Task: estimate the HSE06 result for TaLaPbSrO6 (Cm) (fixed BaSrLaTaO6 cell) (remark: without LO-TO splitting).
Answer: highest-frequency Γ mode without LO–TO splitting 768 cm⁻¹

Task: estimate the PBEsol result for HfMgN2 (I-42d) (remark: without LO-TO splitting).
Answer: highest-frequency Γ mode without LO–TO splitting 745 cm⁻¹

Q: What does HSEsol give for Au4Nb (I4/m) (remark: without LO-TO splitting)?
A: The highest-frequency Γ mode without LO–TO splitting is 172 cm⁻¹.

Task: estimate the PET-MAD-S 1.6 (machine-learned potential) result for ZnV (P21/m) (remark: without LO-TO splitting).
Answer: highest-frequency Γ mode without LO–TO splitting 293 cm⁻¹

Q: What does HSE06 give for ordered In0.2Al0.8P (R3m) (P = 1.5 GPa) (remark: without LO-TO splitting)?
A: The highest-frequency Γ mode without LO–TO splitting is 489 cm⁻¹.

Task: estimate the B3LYP result for AlGaPbSe4 (P4/nbm) (fixed PbGaAlS4 cell) (remark: without LO-TO splitting).
Answer: highest-frequency Γ mode without LO–TO splitting 409 cm⁻¹

Q: What does BEEF-vdW give for Al2Ga2P3Sb (C2) (P = 6 GPa) (remark: without LO-TO splitting)?
A: The highest-frequency Γ mode without LO–TO splitting is 468 cm⁻¹.

Task: estimate the PBEsol result for Sn2AsSe (R-3m) (fixed Sn2AsTe cell) (remark: without LO-TO splitting).
Answer: highest-frequency Γ mode without LO–TO splitting 129 cm⁻¹

Task: estimate the r2SCAN result for HgCdBeSe3 (Cm) (remark: without LO-TO splitting).
Answer: highest-frequency Γ mode without LO–TO splitting 479 cm⁻¹

Q: What does r2SCAN give for AlBP2 (P-4m2) (-1% biaxial strain in the (001) plane) (remark: without LO-TO splitting)?
A: The highest-frequency Γ mode without LO–TO splitting is 682 cm⁻¹.

Q: What does r2SCAN give for Ga2ZnSiAs4 (I-42m) (+2% equibiaxial strain in (100), other strain components zero) (remark: without LO-TO splitting)?
A: The highest-frequency Γ mode without LO–TO splitting is 366 cm⁻¹.

Q: What does MACE-MPA-0 (machine-learned potential) give for CrCe3N (Pm-3m) (fixed Ce3AlN cell) (remark: without LO-TO splitting)?
A: The highest-frequency Γ mode without LO–TO splitting is 362 cm⁻¹.

Q: What does r2SCAN give for AlNi2 (Fd-3m) (remark: without LO-TO splitting)?
A: The highest-frequency Γ mode without LO–TO splitting is 436 cm⁻¹.

Q: What does rVV10 give for SnSTe (P63mc) (uniaxial [1-100] strain of +2%, laterally clamped) (remark: without LO-TO splitting)?
A: The highest-frequency Γ mode without LO–TO splitting is 242 cm⁻¹.

Q: What does SevenNet-l3i5 (machine-learned potential) give for Ni2AuIn (P4/mmm) (remark: without LO-TO splitting)?
A: The highest-frequency Γ mode without LO–TO splitting is 210 cm⁻¹.

Task: estimate the r2SCAN result for rhombohedral nickel carbide (+2.4% equibiaxial strain in (0001), other strain components zero) (remark: without LO-TO splitting).
Answer: highest-frequency Γ mode without LO–TO splitting 658 cm⁻¹

Q: What does optPBE-vdW give for ZnAu2SiTe4 (I-4) (remark: without LO-TO splitting)?
A: The highest-frequency Γ mode without LO–TO splitting is 303 cm⁻¹.

Q: What does PBEsol give for Ta2ZrAsP2 (Amm2) (remark: without LO-TO splitting)?
A: The highest-frequency Γ mode without LO–TO splitting is 354 cm⁻¹.

Task: estimate the PBEsol result for ScCaAgF6 (P3) (remark: without LO-TO splitting).
Answer: highest-frequency Γ mode without LO–TO splitting 425 cm⁻¹

In experiments on AlAs (F-43m), the highest zone-centre phonon is 363 cm⁻¹ (zinc blende, Raman).
Task: estimate the r2SCAN result for aluminum arsenide (remark: without LO-TO splitting).
Answer: highest-frequency Γ mode without LO–TO splitting 358 cm⁻¹

Q: What does PET-MAD-S 1.6 (machine-learned potential) give for TlScGeBr6 (P312) (remark: without LO-TO splitting)?
A: The highest-frequency Γ mode without LO–TO splitting is 243 cm⁻¹.

Task: estimate the PBEsol result for Hg2Mg2SSe3 (P3m1) (-1% biaxial strain parallel to (10-10)) (remark: without LO-TO splitting).
Answer: highest-frequency Γ mode without LO–TO splitting 343 cm⁻¹

Q: What does PET-OMAD-S (machine-learned potential) give for SnInPd (F-43m) (remark: without LO-TO splitting)?
A: The highest-frequency Γ mode without LO–TO splitting is 148 cm⁻¹.

Task: estimate the r2SCAN+rVV10 result for Bi2PbS4 (R-3m) (remark: without LO-TO splitting).
Answer: highest-frequency Γ mode without LO–TO splitting 260 cm⁻¹

Task: estimate the r2SCAN result for Ca2AlTaO6 (Fm-3m) (remark: without LO-TO splitting).
Answer: highest-frequency Γ mode without LO–TO splitting 929 cm⁻¹

Q: What does PBEsol give for Zn2ScGa3O8 (R-3m) (on the lattice of Zn2AlGa3O8) (remark: without LO-TO splitting)?
A: The highest-frequency Γ mode without LO–TO splitting is 718 cm⁻¹.

Task: estimate the HSE06 result for Ga2AlLa (P-3m1) (remark: without LO-TO splitting).
Answer: highest-frequency Γ mode without LO–TO splitting 285 cm⁻¹

Q: What does PET-MAD-S 1.6 (machine-learned potential) give for Zn4AuZr (P6/mmm) (+1.6% biaxial strain parallel to (11-20)) (remark: without LO-TO splitting)?
A: The highest-frequency Γ mode without LO–TO splitting is 231 cm⁻¹.

Task: estimate the r2SCAN result for LuYO3 (Pnma) (+1.5% biaxial strain parallel to (001)) (remark: without LO-TO splitting).
Answer: highest-frequency Γ mode without LO–TO splitting 645 cm⁻¹

Q: What does r2SCAN+D3(BJ) give for Zr2SnPtSe8 (P3m1) (+3% biaxial strain in the (0001) plane) (remark: without LO-TO splitting)?
A: The highest-frequency Γ mode without LO–TO splitting is 249 cm⁻¹.

Q: What does SevenNet-0 (machine-learned potential) give for FeScO3 (Amm2) (fixed TiFeO3 cell) (remark: without LO-TO splitting)?
A: The highest-frequency Γ mode without LO–TO splitting is 664 cm⁻¹.

Q: What does PBEsol give for Bi2FeBa3O9 (P-3m1) (P = 3 GPa) (remark: without LO-TO splitting)?
A: The highest-frequency Γ mode without LO–TO splitting is 553 cm⁻¹.